First-principles data

When AlGaO3 (alloy, R-3c) is measured, the band gap is 6.45 eV (film, XPS energy-loss onset). According to HSE06@PBE, AlGaO3 (R-3) has a calculated band gap Eg of 5.88 eV. Experimentally, InSe (phase not stated) has a band gap of 1.3 eV (298 K, direct, bulk). According to HSE06@PBE, InSe (indium monoselenide) (Pnnm) has a calculated band gap Eg of 0.78 eV.